Simulation summary

## LaInOSe$_2$(100) (P4/nmm, tetragonal), 8.2 Å film
GGA-PBEsol results
electron affinity: 3.3 eV

## AgBiSF$_2$(110) (Cmcm, orthorhombic), 11.0 Å film
SG4 results
electron affinity: 3.1 eV

## GeSe (R-3m, rhombohedral), atomically thin sheet, 4 layers
r2SCAN+rVV10 results
electron affinity: 4.0 eV
measured: GeSe (Pnma): electron affinity = 4.27 eV (ionisation energy less the band gap)

## SiSbSe$_3$ (R-3, rhombohedral), atomically thin sheet, 1 layer
rVV10 results
electron affinity: 4.6 eV

## GaS$_2$ (P-1, triclinic), atomically thin sheet, 3 layers
HISS results
electron affinity: 3.5 eV

## Li$_3$YAs$_2$, (10-10)-oriented film, about 11 Å thick (on the ordered crystal's own axes), with Ag for the outermost Li
HSEsol results
electron affinity: 4.6 eV

## LaFAt2 (R3m), sheet, 4 layers
r2SCAN+D3(BJ) results
remark: doubtful: the result may have an error that comes from the set-up or the analysis
electron affinity: 3.5 eV

## K$_2$TlBr$_3$(001) (Immm, orthorhombic), 20.9 Å film
DFT-LDA results
electron affinity: 1.9 eV

## CsK$_2$At$_3$(10-10) (P-3m1, trigonal), 4.5 Å film
r²SCAN results
electron affinity: 2.0 eV

## In2HfCl2Br4 (C2/m), (110) surface, 11.7 Å film
optB88-vdW results
electron affinity: 4.0 eV

## cotunnite HfO$_2$(010), 8.2 Å film
HSE results
electron affinity: 2.7 eV
measured: HfO2 (phase not stated): electron affinity = 2.5 eV

## BaMoF$_6$, (11-20)-oriented film, about 11 Å thick (on the ordered crystal's own axes), with Cl for the outermost F
r²SCAN results
electron affinity: 6.4 eV

## Cd$_2$SnGeAs$_4$(100) (I-4, tetragonal), 15.1 Å film
GGA-PBEsol results
electron affinity: 4.2 eV

## YSc$_2$N$_3$(100) (Pmmn, orthorhombic), 8.1 Å film
HSE results
electron affinity: 2.4 eV

## CsHSe (R3m), (11-20) surface, 8.4 Å film
HLE17 results
electron affinity: 1.8 eV

## CaPb$_2$O$_2$Cl$_2$, atomically thin sheet
GGA-PBEsol results
electron affinity: 3.0 eV

## ZrO$_2$, (110)-oriented film, about 7 Å thick, with W for the outermost Zr
WC results
electron affinity: 4.6 eV

## Cd2Hg2STe3 (R3m), (11-20) surface, 6.7 Å film
HSEsol results
electron affinity: 4.1 eV

## MgBe$_2$S$_3$(010) (Cc, monoclinic), 16.4 Å film
r²SCAN results
electron affinity: 2.6 eV

## GeS, sheet
GGA-PBEsol results
remark: doubtful
electron affinity: 4.1 eV

## ordered Sr$_{0.2}$Ca$_{0.8}$O(010) (C2/m, monoclinic), 3.4 Å film
HISS results
electron affinity: 1.1 eV

## VO$_2$(010) (P-1, triclinic), 10.0 Å film
HSE results
remark: doubtful
electron affinity: 4.6 eV

## K$_2$MgGeSe$_4$, (100)-oriented film, about 12 Å thick (on the ordered crystal's own axes)
vdW-DF results
electron affinity: 3.5 eV

## Al$_6$PAs$_5$(010) (Cm, monoclinic), 18.0 Å film
HSE results
electron affinity: 4.2 eV

## KCNS, (010)-oriented film, about 13 Å thick, with Se for the outermost S
HSE06@PBE results
electron affinity: 1.4 eV

## ordered In$_{0.5}$Al$_{0.5}$S(100) (C2, monoclinic), 10.0 Å film
optB88-vdW results
electron affinity: 3.3 eV

## SrV2O6 (C2/c), (001) surface, 8.4 Å film
vdW-DF2 results
electron affinity: 4.3 eV

## Ba2HgSbBi (Cmc21), (100) surface, 9.8 Å film
DFT-LDA results
electron affinity: 3.2 eV

## ordered ZrSe$_{1.5}$Te$_{0.5}$, atomically thin sheet
HSE results
electron affinity: 4.9 eV

## CsAuSe3 (C2/c), (100) surface, 9.1 Å film
DFT-LDA results
electron affinity: 3.4 eV

## Sr$_3$Cu$_2$O$_5$(010) (Immm, orthorhombic), 5.9 Å film
r²SCAN results
electron affinity: 3.2 eV

## Ga$_5$P$_2$AsSb$_2$(100) (Imm2, orthorhombic), 8.1 Å film
HSE results
electron affinity: 3.8 eV